PBEsol predicts that MgPd6Ga in P4/mmm has a compression modulus of 168 GPa.
r²SCAN+D3(BJ) predicts that C20H8N2S4 in P2_1 (under 1.5 GPa pressure) has a mean atomic volume of 11 Å³ per atom. When C20H8N2S4 (P21) at ambient pressure is measured, the volume is 12.16 Å³/atom (298 K, diffraction).
PBEsol predicts that RuCaC in P4/nmm has an elastic tensor component C33 of 65.20 GPa, an elastic tensor component C44 of 16.27 GPa, a ν (Hill average) of 0.216, an aggregate compressional wave velocity V_P of 4.884 km s⁻¹, a v_t (polycrystal) of 2.938 km s⁻¹ and a Θ_D (elastic) of 365.7 K.
PBEsol+D3(BJ) gives MgZn3Se3Te in Amm2 (remark: doubtful: it includes the strain energy of another functional's geometry) an enthalpy of formation of -0.7 eV per atom.
SCAN+rVV10 gives KNa2P in Pmmn a m_e* of 0.15 mₑ.
HSE06 gives PtPdSi2 in P4mm (uniaxially strained by -1% along [100]) a calculated band gap E_g of 0.0 eV.
r²SCAN0 predicts that orthorhombic ZnCu2SiS4 (uniaxially strained by +3% along [010]) has a calculated band gap E_g of 3.7 eV. Measurements on unstrained ZnCu2SiS4 (wurtz-stannite, Pmn21) find a band gap of 2.99 eV (indirect, E perpendicular to c, extrapolated to 0 K).
PBEsol gives MoRu2TiN4 in P-3m1 (under 12 GPa pressure) a calculated band gap E_g of 0.0 eV.
PBEsol+DMFT predicts that NiRh5Fe2 in I4/mmm has a maximum PM-phase persistent d-shell moment of 2.499 μB and a largest equal-time local magnetic moment of any d shell of 2.787 μB.
r²SCAN+D3(BJ) gives ZrTeS4 in P2/m an enthalpy of formation of -0.9 eV per atom.
r²SCAN predicts that Cu4ZnCdAl2Te8 in Amm2 (+0.5% biaxial strain in the (001) plane) has a calculated band gap E_g of 0.0 eV.
r²SCAN gives Lu3O in P63/mcm (+1.6% biaxial strain in the (10-10) plane) a mean atomic volume of 22 Å³ per atom.
PBEsol gives GeHfO3 in R3m a mean atomic volume of 14 Å³ per atom.
PBEsol predicts that NiAuIn in Imma has a mean atomic volume of 18 Å³ per atom.
r²SCAN+rVV10 gives Hf2SnS5Se in P3m1 a mean atomic volume of 23 Å³ per atom.
HSE06 gives Al3ScBN5 in Cm a calculated min. direct gap of 3.750 eV.
r²SCAN gives Ru2RhNi2Ga5 in R-3m a mean atomic volume of 13 Å³ per atom.
r²SCAN gives WAs in I41md a volumetric mass density of 13.22 g/cm3, a mean nearest-neighbour distance of 2.555 Å, a cell length a of 3.356 Å, a lattice parameter c of 11.54 Å and a ⟨d⟩ from the W site to its 6 NNs of 2.558 Å.
PBEsol predicts that Co3MoSi2 in P4/mmm (fixed MoRu3Si2 cell) has a magnetization M of 0.3 μB per atom.
r²SCAN predicts that AlFe2Si in P4/mmm has an enthalpy of formation of -0.3 eV per atom.
GW (G₀W₀@HSE06) gives Al4Sc2InN7 in R3m (+2% biaxial (0001) strain at constant perpendicular cell length) a calculated band gap E_g of 3.0 eV.
MACE-MPA-0 (machine-learned potential) predicts that V3B4 in Immm (-3% uniaxial strain along [001]) has a mean atomic volume of 8 Å³ per atom. As measured, unstrained V3B4 (Immm) has a volume of 8.62 Å³/atom (295 K, diffraction).
LDA gives SnLi2GeS4 in Cm a m_e* of 0.45 mₑ.
PET-OMAD-S (machine-learned potential) gives Rh8V in I4/mmm a mean atomic volume of 13 Å³ per atom.